Simulation summary

r2SCAN meta-GGA predicts that Bi₂RuFeO₆ (R3̄m) has an electronic density of states near the Fermi level (within about 0.2 eV) of 0.290 states/eV per atom, a spin polarization near the Fermi level of -100 % and a maximum local spin moment of 3.967 Bohr magnetons.
HSE06 hybrid DFT predicts that TiNb4C4 (I4/m) (+2% uniaxial strain along [110]) has an electronic density of states near the Fermi level (within about 0.2 eV) of 0.375 states/eV per atom.
r2SCAN meta-GGA gives BaMn₂PAs (I4mm) an electronic density of states near the Fermi level (within about 0.2 eV) of 0.603 states/eV per atom, a spin polarization near the Fermi level of -21.38 % and a maximum local spin moment of 2.129 Bohr magnetons.
BEEF-vdW predicts that A15 V₃Al (under biaxial strain of +1% in the (001) plane) has an electronic density of states near the Fermi level (within about 0.2 eV) of 1.796 states/eV per atom and a mean in-plane normal stress in the tension-positive convention of 0.297 GPa.
r²SCAN+rVV10+SOC gives CrSeS (P3m1) an electronic density of states near the Fermi level (within about 0.2 eV) of 0.507 states/eV per atom, a maximum local spin moment of 2.760 Bohr magnetons and a largest orbital moment magnitude on any atom of 0.021 Bohr magnetons.
v2-sregTM predicts that Cr₆SnPb (Pm3̄) (using the Mo₆SnPb cell parameters) (remark: doubtful: a control may not isolate what it is meant to, or may not be quite as described) has an electronic density of states near the Fermi level (within about 0.2 eV) of 0.842 states/eV per atom.
HSE06 hybrid DFT gives Ca2LiAuIn4 (Amm2) an electronic density of states near the Fermi level (within about 0.2 eV) of 0.269 states/eV per atom.
rSCAN gives Ga₅N₂PAs₂ (R3m) an electronic density of states near the Fermi level (within about 0.2 eV) of 0.053 states/eV per atom.
r2SCAN meta-GGA gives Sc₆FeAl₂ (P6̄2m) an electronic density of states near the Fermi level (within about 0.2 eV) of 1.063 states/eV per atom.
AM05 predicts that Pb₂SnHg₂Se₅ (R3m) has an electronic density of states near the Fermi level (within about 0.2 eV) of 0.127 states/eV per atom.
DFT-LDA predicts that Zr3Ga4 (Immm) has an electronic density of states near the Fermi level (within about 0.2 eV) of 0.462 states/eV per atom.
GGA-PBEsol predicts that KTmSe2 (R-3m) has an electronic density of states near the Fermi level (within about 0.2 eV) of 2.253 states/eV per atom, a Fermi-surface average of v_F of 0.559 10⁵ m/s, a spin polarization near the Fermi level of -90.40 % and a maximum local spin moment of 1.587 Bohr magnetons.
DFT-LDA gives TiAuZn₂ (P4/mmm) an electronic density of states near the Fermi level (within about 0.2 eV) of 0.939 states/eV per atom and a Fermi-surface average of v_F of 3.535 10⁵ m/s.
GGA-PBEsol gives Mg₂Sc₂Ti (I4/mmm) (applied [001]–[110] shear of +2.25%) an electronic density of states near the Fermi level (within about 0.2 eV) of 0.872 states/eV per atom, an elastic strain energy of 2.013 meV per atom and a tangential stress of 1.338 GPa.
r2SCAN meta-GGA gives RuPd₃Ge₄ (Pm) an electronic density of states near the Fermi level (within about 0.2 eV) of 0.339 states/eV per atom.
GGA-PBEsol gives Ni₃AuIn₂ (P6/mmm) (under biaxial strain of -0.8% in the (0001) plane) an electronic density of states near the Fermi level (within about 0.2 eV) of 0.804 states/eV per atom, an elastic strain energy of 1.994 meV per atom and a mean in-plane normal stress in the tension-positive convention of -2.320 GPa.
LAK predicts that V₂C (I4/mcm) (using the V₂B cell parameters) has an electronic density of states near the Fermi level (within about 0.2 eV) of 0.503 states/eV per atom.
r2SCAN meta-GGA predicts that RbPrSe2 (R-3m) (at 1.5 GPa) (remark: doubtful: the run may have ended in a false, metastable or unconverged electronic or spin state) has an electronic density of states near the Fermi level (within about 0.2 eV) of 2.161 states/eV per atom, a Fermi-surface average of v_F of 0.436 10⁵ m/s and a maximum local spin moment of 1.923 Bohr magnetons.
r2SCAN meta-GGA gives CuAu-type NiPt (under biaxial strain of +1.2% in the (100) plane) an electronic density of states near the Fermi level (within about 0.2 eV) of 1.016 states/eV per atom, a Fermi-surface average of v_F of 4.060 10⁵ m/s, a spin polarization near the Fermi level of -63.34 %, a maximum local spin moment of 0.959 Bohr magnetons, an elastic strain energy of 4.342 meV per atom and a mean in-plane normal stress in the tension-positive convention of 4.432 GPa. In experiments on unstrained Ni0.5Pt0.5 (alloy, Fm-3m), the ordered moment is 0.28 μB (for Ni, magnetic diffuse neutron scattering).
GGA-PBEsol gives MnFePt₄Ga₂ (P4/mmm) an electronic density of states near the Fermi level (within about 0.2 eV) of 0.645 states/eV per atom, a spin polarization near the Fermi level of -66.17 %, a maximum local spin moment of 3.596 Bohr magnetons, a magnetocrystalline anisotropy energy (positive for an easy axis) of -0.896 meV per atom, a magnetocrystalline anisotropy constant K (K > 0 for an easy axis) of -10.19 MJ/m³ and a local orbital moment on the most magnetic species of 0.051 Bohr magnetons.
WC predicts that MgIrRhAl (F4̄3m) has an electronic density of states near the Fermi level (within about 0.2 eV) of 0.263 states/eV per atom and a Fermi-surface average of v_F of 9.431 10⁵ m/s.
MS-B86bl predicts that HfNbS₄ (P2/m) has an electronic density of states near the Fermi level (within about 0.2 eV) of 0.392 states/eV per atom.
r2SCAN meta-GGA predicts that K2BaIrO5 (Immm) (+1% biaxial strain in the (001) plane) has an electronic density of states near the Fermi level (within about 0.2 eV) of 0.715 states/eV per atom, an elastic strain energy of 1.888 meV per atom and a mean in-plane normal stress in the tension-positive convention of 2.108 GPa.
WC gives LaPt₂Pb₂ (P4/nmm) an electronic density of states near the Fermi level (within about 0.2 eV) of 0.606 states/eV per atom.
HSE06 hybrid DFT predicts that WPt₂SSe₅ (P3m1) has an electronic density of states near the Fermi level (within about 0.2 eV) of 0.109 states/eV per atom.
HSE06 hybrid DFT gives Y₃PbC (Pm3̄m) (under biaxial strain of +1.6% in the (110) plane) an electronic density of states near the Fermi level (within about 0.2 eV) of 0.389 states/eV per atom.
optB88-vdW gives ordered GaAs₀.₅Sb₀.₅ (R3m) (under biaxial strain of +1% in the (101̄0) plane) an electronic density of states near the Fermi level (within about 0.2 eV) of 0.034 states/eV per atom.
WC gives IrGa2Al6 (P-62m) an electronic density of states near the Fermi level (within about 0.2 eV) of 0.296 states/eV per atom.
r2SCAN meta-GGA gives RbAg3I6 (Cmmm) (at 1.5 GPa) an electronic density of states near the Fermi level (within about 0.2 eV) of 0.393 states/eV per atom.
r²SCAN+D3(BJ) gives Sc₅AsTe₄ (Immm) an electronic density of states near the Fermi level (within about 0.2 eV) of 0.677 states/eV per atom.
OFR2 predicts that epsilon-Ti₂N (uniaxially strained by -1.5% along [001]) has an electronic density of states near the Fermi level (within about 0.2 eV) of 0.465 states/eV per atom, an elastic strain energy of 3.702 meV per atom and a uniaxial stress (+ tensile, − compressive) of -6.508 GPa.
GGA-PBEsol gives VCrPt₆ (P4/mmm) (under biaxial strain of -0.75% in the (001) plane) an electronic density of states near the Fermi level (within about 0.2 eV) of 0.938 states/eV per atom, a spin polarization near the Fermi level of 55.08 %, a maximum local spin moment of 2.970 Bohr magnetons, an elastic strain energy of 1.996 meV per atom and a mean in-plane normal stress in the tension-positive convention of -3.051 GPa.